MnFe₃ [Pmm2] ((010) biaxial strain, ε = -1.6%) was studied in DFT-PBE, where its DOS within ~0.2 eV of E_F equals 1.171 states/eV per atom, its mean magnitude of the group velocity on the Fermi surface equals 2.984 10⁵ m/s, its strain energy equals 11.39 meV per atom and its direction-averaged in-plane stress σ_ip (positive for tension) equals -11.19 GPa.
LuPO₄ [I4₁/amd] (lattice fixed to that of LaPO₄) was studied in PET-OMAD-S (machine-learned potential), where its minimum optical phonon frequency ω_min at the Γ point (imaginary modes negative) equals -74.78 cm-1.
Experimentally, BaTiO3 (P4mm) has a volume of 12.85 Å³/atom (diffraction). tetragonal perovskite BaTiO₃ was studied in revPBE, where its cell volume per atom equals 13.9 A^3/atom.
Within DFT-PBEsol, Cu4SbAs [P4mm] (+2% uniaxial strain along [100], other dimensions held) is found to have an average distance from each atom to its closest neighbor of 2.516 Å, a minimum distance from As to its nearest neighbors of 2.537 Å and a longest As–X distance (X = first-shell neighbor) of 2.764 Å.